crystal & space group & functional & average volume per atom [Å^3/atom] & lab value \\
\hline
γ-Ge3N4 & Fd-3m & GGA-PBE & 10.3 & - \\
InAl3AsP3 & Cm & GFN1-xTB (tight binding) & 22.5 & - \\
orthorhombic S4 Sn1 Ti1 & Imma & PET-OMAD-S (machine-learned potential) & 21.1 & - \\
monoclinic Al5 Ga1 N6 & C2/m & SevenNet-l3i5 (machine-learned potential) & 8.6 & - \\
hcp Ni & - & ADP (force field) & 10.9 & Ni (Fm-3m): volume 10.94 Å³/atom (293 K, diffraction) \\
cubic Pb1 S4 Sn3 & Pm-3m & r2SCAN+SOC & 24.9 & - \\
monoclinic Mo2 S3 Se1 & C2/m & LDA & 17.7 & - \\
rutile-type WO2 & - & AM05 & 11.0 & WO2 (P21/c): volume 11.09 Å³/atom (diffraction) \\
CoPt & C2/m & GGA-PBEsol & 12.9 & CoPt (P4/mmm): volume 13.34 Å³/atom (diffraction) \\
trigonal Al2 P1 Sb1 & P3m1 & MACE-MPA-0 (machine-learned potential) & 24.9 & - \\
orthorhombic B2 Co1 W2 & Immm & MACE-MPA-0 (machine-learned potential) & 10.4 & volume 10.26 Å³/atom (diffraction) \\
Nb6PbSi & Pm-3 & GGA-PBEsol & 17.4 & - \\
Li2Zn2AsP & P-4m2 & GGA-PBE & 16.7 & - \\
monoclinic Cd4 S2 Se1 Te1 & Pm & Stillinger-Weber (force field) & 27.6 & - \\
tetragonal B1 Cu1 La1 O5 Sr1 & P4bm & GGA-PBEsol & 12.2 & - \\
D019 NbCo3 & - & MACE-MPA-0 (machine-learned potential) & 12.2 & - \\